Computed values

At the r2SCAN level, H<sub>i</sub> in Nb<sub>2</sub>SnB (#194) shows an E<sub>b</sub> of one added H atom of -0.40 eV, an effective volume of one added hydrogen atom of 3.1 Å^3 and a net spin moment change of the simulation cell after inserting one hydrogen atom of 0.00 Bohr magnetons.
At the Quantum ESPRESSO (PBE) level, a 20-µm-thick 4H-BAs layer with a doping concentration of 3.7 × 10¹⁵ cm⁻³ shows a reverse bias at breakdown of 571 V, an E<sub>crit</sub> of 0.861 MV/cm, an E(α<sub>n</sub> = 10⁴ cm⁻¹) of 1.11 MV/cm and an e⁻ drift velocity at breakdown of 0.859 10⁷ cm/s.
According to HSE06+D3, MgIn2Se4 (R3m) has a V/N of 26.0 Å^3/atom.
At the r2SCAN level, GdPdSb<sub>2</sub> (#129) shows a magnetic moment of 0.00 μ_B/atom.
At the r2SCAN level, Cs<sub>2</sub>Pt<sub>3</sub>CdTl<sub>4</sub> (#166) shows a computed band-gap energy of 0.00 eV.
According to r2SCAN, CsLiWO<sub>4</sub> (#9) has a ρ of 4.47 g/cc, a decomposition energy ΔE<sub>d</sub> (compound minus competing phases) of -25 meV/atom and a cohesive energy per atom of 5.51 eV per atom.
At the rev-vdW-DF2 level, 2H-PbI2 (P-3m1) shows a V/N of 42.4 Å^3/atom. Measurements on it find a volume of 41.79 Å³/atom (diffraction).
At the PBE level, antiperovskite Sc3InN (Pm-3m) shows a ρ of 4.90 g/cc, a decomposition energy ΔE<sub>d</sub> (compound minus competing phases) of -130 meV/atom, a cohesive energy per atom of 5.11 eV per atom and an electronic density of states at the Fermi level N(E<sub>F</sub>) of 0.49 per eV per atom.
According to HSE06+D3, CdInIO<sub>6</sub> (#150) has a magnetic moment of 0.00 μ_B/atom.
At the r2SCAN level, K<sub>2</sub>Pd<sub>3</sub>As (#166) shows a V/N of 19.7 Å^3/atom.
At the HSE06+D3 level, Li<sub>3</sub>LaBi<sub>2</sub> (#164) shows a magnetic moment of 0.00 μ_B/atom.
According to r2SCAN+rVV10, averaged at 300 K, Y(TeO<sub>3</sub>)F (#11) has an average effective mass of holes of 2.05 m0.
At the r2SCAN+rVV10 level, Lu4In2Se7 (Cmmm) shows a V/N of 27.9 Å^3/atom.
According to r2SCAN, MoAl<sub>3</sub> (#71) has a magnetic moment of 0.00 μ_B/atom.
At the r2SCAN level, ScNiSi<sub>3</sub> (#65) shows a V/N of 15.1 Å^3/atom.
At the r2SCAN level, SrLaGe (#62) shows an enthalpy of formation of -0.62 eV per atom.